First-principles data

With r2SCAN meta-GGA, we obtain for a neutral lanthanum vacancy (site 1 of 2) in La6NSe3S2 in C2/m, #12 (36-atom cell) a mean outward shift of the defect site's first shell of neighbours of 0.082 Å and a largest shift of a host atom of 0.382 Å.
With DFT-LDA, we obtain for CdHg4SeTe4 (010) in Imm2, #44 (9.1 Å film) (remark: doubtful: it includes the strain energy of another functional's geometry) a surface energy of 0.27 J/m².
With DFT-LDA, we obtain for indium on the germanium site (site 2 of 2) in SnGe2SiSe8 in P2, #3 (1 in 8) (remark: doubtful) a net spin moment of the cell of 0.003 μB and a largest spin moment on one atom of 0.000 μB.
With r2SCAN+SOC, we obtain for the (110) surface of Sc5Ag4In in P4/mmm (9.6 Å film) a density of states within about 0.2 eV of the Fermi level of 0.875 states/eV per atom.
With optPBE-vdW, we obtain for a neutral terbium vacancy in TbCuSi in P63/mmc, #194 (24-atom cell) a density of states within about 0.4 eV of the Fermi level of 1.725 states/eV per atom, a spin polarisation near the Fermi level of -71.54 %, a net spin moment of the cell of 42.25 μB and a largest spin moment on one atom of 5.780 μB.
With r2SCAN meta-GGA, we obtain for WCo2Pt in P4/mmm, #123 a computed band gap of 0.00 eV.
With r2SCAN meta-GGA, we obtain for BaMnWO6 (11-20) in P312, #149 (5.1 Å film) a net moment of 0.33 μB per atom.
Calculations on Ag2HgBr4 in I-42m with DFT (PBEsol) yield an elastic Debye temperature of 85.75 K.
With HSE06 hybrid DFT, we obtain for Mg3Pd (11-20) in P63/mmc, #194 (4.6 Å film) (remark: doubtful) a density of states within about 0.2 eV of the Fermi level of 0.315 states/eV per atom.
With DFT-LDA, we obtain for Ti4NbW3Cu4 in I4mm, #107 (remark: doubtful: it includes the strain energy of another functional's geometry) an energy of formation of -0.11 eV per atom.
With r2SCAN+D3(BJ), we obtain for a neutral sulfur self-interstitial in PVS4 in P-1, #2 (36-atom cell, from the pure elements) (remark: doubtful: it includes the strain energy of another functional's geometry) a defect formation energy of 1.71 eV.
Calculations on a nanosheet of Mo2ReSe6 in Cm, #8 (1 layer) with r2SCAN+D3(BJ) yield a mean distance to the nearest neighbour of 2.501 Å, a height between the outermost atoms of 3.353 Å, a lattice constant a of 3.296 Å and a lattice constant b of 17.40 Å.
Calculations on Ni4MnFe3 in I4/mmm, #139 with DFT (PBEsol) yield a shear modulus (Hill average) of 104.9 GPa, a Young's modulus (Hill average) of 267.4 GPa, a highest zone-centre vibration of the computed cell of 319.4 cm⁻¹, a Poisson's ratio (Hill average) of 0.275, a longitudinal speed of sound in a polycrystal of 6.184 km/s and a transverse speed of sound in a polycrystal of 3.446 km/s.
With vdW-DF2, we obtain for Ti6Pb2O in P-3m1, #164 (remark: doubtful: it includes the strain energy of another functional's geometry) an energy of formation of -0.55 eV per atom.
With DFT (PBEsol), we obtain for Ge substituting for Si (next to 6 Hf, 2 Pd and 1 Si) in Hf3Pd4Si4 in Immm (25% Ge) a density of states within about 0.4 eV of the Fermi level of 0.323 states/eV per atom.
Calculations on Fe3Ni3Pt8In2 in Fmm2, #42 with r2SCAN meta-GGA yield a volume of 14.5 Å³ per atom.
With DFT (PBEsol), we obtain for neutral antisite lead on the selenium sublattice (site 1 of 3) in Pb4Cd2Se5Te in P-3m1, #164 (36-atom cell, from the pure elements) a defect formation energy of 2.29 eV.
With MS2, we obtain for a neutral Sb-on-As antisite (site 3 of 3) in Al6As5Sb in R3 (48-atom cell, from the pure elements) (remark: doubtful: it includes the strain energy of another functional's geometry) a defect formation energy of 0.99 eV.
With r2SCAN meta-GGA, we obtain for the (100) surface of In3Al2AsSb4 in C2 (5.0 Å film) a surface energy of 0.76 J/m².
Calculations on calcium stannate (100) in Pnma, #62 (11.4 Å film) with HSE06 hybrid DFT yield a computed band gap of 3.24 eV. Measurements on bulk CaSnO3 (Pnma) find an optical gap of 4.44 eV (at an unstated temperature).
With SevenNet-0 (machine-learned potential), we obtain for a neutral oxygen self-interstitial in Ac3O4I in P4/mmm, #123 (32-atom cell, from the pure elements) a defect formation energy of -0.16 eV.
With PET-OMat-S (machine-learned potential), we obtain for Ti3Ir2NiIn2Al in Amm2, #38 an energy of formation of -0.58 eV per atom.
With r2SCAN+D3(BJ)-ATM, we obtain for a neutral hydrogen self-interstitial in Cs4HBr3 in Cmmm, #65 (32-atom cell, from the pure elements) (remark: doubtful: it includes the strain energy of another functional's geometry) a defect formation energy of 0.73 eV.
Calculations on ordered Cd0.8Hg0.2Se (11-20) in R3m, #160 (8.6 Å film) with MACE-MPA-0+D3(BJ) (machine-learned potential) yield a surface energy of 0.40 J/m².
With r2SCAN meta-GGA, we obtain for a neutral sulfur vacancy (next to 1 Ta and 2 Zr) in ZrTa2MoS8 in Pmm2, #25 (24-atom cell) (remark: doubtful: the cells may be in different spin or electronic states, so their differences needn't come from the stated change) a density of states within about 0.4 eV of the Fermi level of 0.386 states/eV per atom.
With N12, we obtain for neutral antisite phosphorus on the titanium sublattice in TiIrP in Pnma, #62 (24-atom cell) a density of states within about 0.4 eV of the Fermi level of 0.452 states/eV per atom.
Calculations on Cu3Au-type PtNi3 (311) (5.4 Å film) with HISS yield a computed band gap of 0.00 eV.
With OFR2, we obtain for lead on the copper site in CaScCuSe3 in Cmcm, #63 (1 in 6) (remark: doubtful: it includes the strain energy of another functional's geometry) a substitution energy of 3.23 eV.
Calculations on Ti6Al2C in Fm-3m, #225 with r2SCAN meta-GGA yield a net moment of 0.25 μB per atom.
Calculations on cesium on the potassium site in KSrSb in P63/mmc, #194 (1 in 16) with rev-vdW-DF2 (remark: doubtful: it includes the strain energy of another functional's geometry) yield a substitution energy of 0.31 eV.
With SOGGA, we obtain for neutral antisite tin on the rhodium sublattice in Rh3Sn in P63/mmc, #194 (24-atom cell) a density of states within about 0.4 eV of the Fermi level of 0.831 states/eV per atom.
Calculations on Ta5W2 (0001) in R-3m, #166 (6.5 Å film) with HSE06 hybrid DFT (remark: doubtful: it includes the strain energy of another functional's geometry) yield a surface energy of 3.65 J/m².